First-principles data

rock-salt GaN [Fm-3m] | GGA-PBEsol | computed band gap 0.53 eV [experiment: GaN (phase not stated): band gap = 3.5 eV (300 K, direct, approximate)]
AlGa$_{2}$N$_{3}$ (100) [Imm2], 4.7-Å-thick slab | GGA-PBEsol | surface energy 2.19 J/m²
ordered In0.5Ga0.5AlO3(10-10) surface [P-3m1], 8.2 Å thick | HSE06@PBE | ionization potential 7.33 eV
scheelite-type hafnium(IV) silicate (001) [I4$_{1}$/a], 7.9-Å-thick slab | GGA-PBE | electron affinity 2.86 eV
ScInGa$_{2}$O$_{6}$ [P-3m1], Zn-on-Ga substitution (ZnGa), on 1 of 6 sublattice sites | GGA-PBEsol | net spin moment of the cell 1.001 μB | largest spin moment on one atom 0.195 μB
VNbS$_{4}$ (100) [Cmmm], 12.3-Å-thick slab | GGA-PBE | computed band gap 0.00 eV
CsB$_{3}$C$_{5}$ [Amm2], neutral antisite C on the B sublattice (CB) (next to 2 B and 1 C), pure-element reservoirs, 36-atom supercell | LDA (remark: doubtful: it includes the strain energy of another functional's geometry) | formation energy -1.65 eV
HfZr$_{2}$N$_{3}$ (001) [I4/mmm], 20.4-Å-thick slab | GGA-PBEsol | mean distance to the nearest neighbour 2.232 Å | distance between the film's outermost nuclei 18.20 Å | shortest distance between two atoms 2.157 Å
Ba3ZrHf2O9 [P4/mmm], neutral Ba vacancy (site 1 of 2), 30-atom cell | GGA-PBEsol (remark: doubtful) | net spin moment of the cell 1.964 μB
Na$_{2}$LiN$_{3}$C$_{3}$O$_{3}$ [Cm] | GGA-PBE | mean electron effective mass 0.67 electron masses
wurtzite zinc(II) sulfide [P6$_{3}$mc] | Stillinger-Weber (force field) | volume 19.7 Å³ per atom [experiment: volume = 19.81 Å³/atom (diffraction)]
niobia (Nb$_{2}$O$_{5}$) [Pmmn] | GGA-PBEsol | lattice constant a 3.807 Å | lattice constant b 12.82 Å | lattice constant c 3.966 Å | density 4.560 g/cm³ | mean distance to the nearest neighbour 1.843 Å | shortest distance between two atoms 1.761 Å [experiment: Nb2O5 (monoclinic): density = 4.6 g/cm³]
MgSc4In2HfO12 [C2] | LDA (remark: doubtful: it includes the strain energy of another functional's geometry) | formation energy -3.09 eV per atom
gallium monophosphide (GaP), slab model of the (11-20) surface, thickness ≈ 8 Å, As substituted for the outermost P | GGA-PBE | ionization potential 5.30 eV
Pb$_{5}$SeTe$_{4}$ [C2/m] | PET-MAD-S 1.6 (machine-learned potential) (remark: without LO-TO splitting) | highest zone-center phonon frequency 109 cm⁻¹
MgHfB$_{4}$ [Pmmm], Cd-on-Mg substitution (CdMg), on 1 of 4 sublattice sites | GGA-PBE (remark: doubtful: it includes the strain energy of another functional's geometry) | substitution energy 2.39 eV
InSnPBr [R3m], neutral P vacancy (VP), pure-element reservoirs, 28-atom supercell | SevenNet-l3i5 (machine-learned potential) | formation energy 0.43 eV
zirconium orthogermanate (ZrGeO$_{4}$) [Cmmm] | SCAN | computed band gap 1.90 eV
TiTaAl$_{2}$ [Pmmm], neutral antisite Al on the Ta sublattice (AlTa), pure-element reservoirs, 32-atom supercell | GGA-PBEsol | formation energy -0.24 eV
In6Ga6P9Sb2As [Pm] | GGA-PBEsol | density 4.884 g/cm³ | mean distance to the nearest neighbour 2.442 Å | lattice constant a 7.086 Å | lattice constant b 8.197 Å | lattice constant c 9.979 Å | β of the conventional cell 90.56 °
Ag4IBr3 [Pm-3m] | vdW-DF2 | formation energy -0.63 eV per atom
SiCO$_{4}$ (010) [Cc], 3.9-Å-thick slab | PBE+D3 | computed smallest direct gap 6.053 eV
YInTeSe (11-20) [R3m], 4.2-Å-thick slab | GGA-PBEsol | surface energy 0.45 J/m²
YbTlSSe (11-20) [R3m], 6.3-Å-thick slab | PET-OMat-S (machine-learned potential) | surface energy 0.62 J/m²
NbNO [I4$_{1}$md] | SCAN (remark: doubtful: it includes the strain energy of another functional's geometry) | formation energy -1.97 eV per atom
SnPtSe$_{4}$, two-dimensional crystal | WC | ionization potential 5.46 eV
Ta$_{2}$V$_{3}$Si [P6$_{3}$/mmc] | PET-MAD-S 1.6 (machine-learned potential) | formation energy -0.37 eV per atom
chalcopyrite LiGaTe2 [I-42d] | GW (G0W0 from PBE) | computed band gap 2.60 eV [experiment: band gap = 2.41 eV (chalcopyrite, single crystal, 298 K)]
TaVMoO$_{8}$, two-dimensional crystal | r²SCAN | formation energy -2.36 eV per atom
hcp Mg [P63/mmc], (0001) surface, 20.6 Å film | PET-MAD-S 1.6 (machine-learned potential) | surface energy 0.64 J/m² [experiment: Mg (P63/mmc): mean surface energy = 0.79 J/m²]
Be2GeSiAs4 [I-4], neutral Si vacancy, 40-atom cell | GGA-PBEsol | computed gap between filled and empty levels 0.000 eV
SnGeBr$_{2}$I$_{2}$ [P2/m], two-dimensional crystal, 2-layer stack | rVV10 | cleavage energy 0.27 J/m²